Crystal	Space group	Functional	Result	lab value
CoCrO4·H2O	C2/c	r2SCAN+U	largest spin moment within a sphere 2.55 μB; mean spin splitting in the top 1 eV of filled states 0.098 eV; mean spin splitting in the bottom 1 eV of empty states 0.078 eV; best other order less best altermagnet 1.7 meV per magnetic atom	-
monoclinic Cu<sub>5</sub>(SeO<sub>3</sub>)<sub>4</sub>Cl<sub>2</sub>	P2<sub>1</sub>/c	r2SCAN+U	largest spin moment within a sphere 0.73 μB; mean spin splitting in the top 1 eV of filled states 0.017 eV; mean spin splitting in the bottom 1 eV of empty states 0.004 eV; best other order less best altermagnet 2.2 meV per magnetic atom	-
monoclinic PdCrTe<sub>4</sub>	C2/m	r2SCAN+rVV10	largest spin moment within a sphere 2.99 μB	-
monoclinic K<sub>4</sub>MnAs<sub>2</sub>S<sub>8</sub>	P2/c	r2SCAN+rVV10	largest spin moment within a sphere 4.36 μB; best other order less best altermagnet -4.9 meV per magnetic atom	-
monoclinic Li<sub>2</sub>Co(SO<sub>4</sub>)<sub>2</sub>	-	r2SCAN+U	largest spin moment within a sphere 2.65 μB; mean spin splitting in the top 1 eV of filled states 0.017 eV; mean spin splitting in the bottom 1 eV of empty states 0.005 eV; best other order less best altermagnet 0.4 meV per magnetic atom	ordered moment 3.33 μB (for Co, 1.85 K, neutron powder diffraction)
tetragonal Mn<sub>2</sub>Ir<sub>9</sub>Zn	P4/mmm	r2SCAN meta-GGA	largest spin moment within a sphere 3.32 μB	-
orthorhombic MnCuZnGa	Pmmm	r2SCAN meta-GGA	largest spin moment within a sphere 3.48 μB	-
triclinic CrTe<sub>3</sub>	P-1	r2SCAN+rVV10	largest spin moment within a sphere 3.00 μB	-
orthorhombic Ni(IO<sub>3</sub>)<sub>2</sub>·2H<sub>2</sub>O	Pbca	r2SCAN+rVV10	largest spin moment within a sphere 1.66 μB; mean spin splitting in the top 1 eV of filled states 0.012 eV; mean spin splitting in the bottom 1 eV of empty states 0.022 eV; best other order less best altermagnet 0.0 meV per magnetic atom	-
Co5RhAl6	Cmmm	r2SCAN meta-GGA	largest spin moment within a sphere 0.72 μB	-
orthorhombic VAu<sub>2</sub>	Immm	r2SCAN meta-GGA	largest spin moment within a sphere 2.21 μB	-
cubic La<sub>3</sub>Co<sub>4</sub>Al<sub>4</sub>	I-43m	r2SCAN meta-GGA	largest spin moment within a sphere 1.13 μB; best other order less best altermagnet -7.2 meV per magnetic atom	-
rhombohedral Mg<sub>2</sub>InIrO<sub>6</sub>	R3	r2SCAN meta-GGA	largest spin moment within a sphere 0.81 μB	-
La4Fe3Al16	P4/mmm	r2SCAN meta-GGA	largest spin moment within a sphere 2.22 μB	-
tetragonal ScTiCu<sub>4</sub>	P4/mmm	r2SCAN meta-GGA	largest spin moment within a sphere 0.37 μB	-
trigonal PbPtNpO<sub>6</sub>	P-31c	r2SCAN meta-GGA	largest spin moment within a sphere 1.07 μB	-
HTT La<sub>2</sub>CuO<sub>4</sub>	-	r2SCAN meta-GGA	largest spin moment within a sphere 0.50 μB	La2CuO4 (Cmce): ordered moment 0.5 μB (for Cu, approximate value)
CrAlSi	Cm	r2SCAN meta-GGA	largest spin moment within a sphere 1.28 μB	-
rhombohedral SrFeSn(PO<sub>4</sub>)<sub>3</sub>	R-3	r2SCAN+U	largest spin moment within a sphere 4.08 μB	-
ZnFeO(BO3)	Pmc21	r2SCAN+U	largest spin moment within a sphere 3.93 μB; best other order less best altermagnet -18 meV per magnetic atom	-
tetragonal ScMnRu<sub>2</sub>C	P4/mmm	r2SCAN meta-GGA	largest spin moment within a sphere 2.73 μB	-
tetragonal EuNi<sub>2</sub>Si<sub>2</sub>	I4/mmm	r2SCAN meta-GGA	largest spin moment within a sphere 6.65 μB	-
perovskite FeTiO<sub>3</sub>	Pnma	r2SCAN+U	largest spin moment within a sphere 3.42 μB; best other order less best altermagnet -5.7 meV per magnetic atom	FeTiO3 (R-3): ordered moment 4 μB (for Fe, approximate, neutron diffraction)
monoclinic Ba<sub>2</sub>U<sub>3</sub>S<sub>9</sub>	C2/c	r2SCAN+rVV10	largest spin moment within a sphere 1.54 μB; best other order less best altermagnet -0.3 meV per magnetic atom	-
FeRh5	C2/m	r2SCAN meta-GGA	largest spin moment within a sphere 3.33 μB	-
monoclinic AgTeS<sub>2</sub>O<sub>8</sub>	C2/m	r2SCAN+rVV10	largest spin moment within a sphere 0.25 μB	-
monoclinic HgVTeO<sub>6</sub>	C2/c	r2SCAN meta-GGA	largest spin moment within a sphere 0.74 μB	-
orthorhombic Gd<sub>2</sub>WO<sub>6</sub>	P2<sub>1</sub>2<sub>1</sub>2<sub>1</sub>	r2SCAN meta-GGA	largest spin moment within a sphere 6.87 μB; mean spin splitting in the top 1 eV of filled states 0.007 eV; mean spin splitting in the bottom 1 eV of empty states 0.005 eV; best other order less best altermagnet 0.1 meV per magnetic atom	-
LiMnHP2O7	P-1	r2SCAN+U	largest spin moment within a sphere 4.22 μB	-
Ca6FeN5	P63/mcm	r2SCAN meta-GGA	largest spin moment within a sphere 2.16 μB	-
monoclinic MnSn<sub>3</sub>Br<sub>6</sub>Cl<sub>2</sub>	C2/m	r2SCAN+U+rVV10	largest spin moment within a sphere 4.56 μB	-
tetragonal Ta<sub>3</sub>VMn<sub>2</sub>	P4/mmm	r2SCAN meta-GGA	largest spin moment within a sphere 0.59 μB	-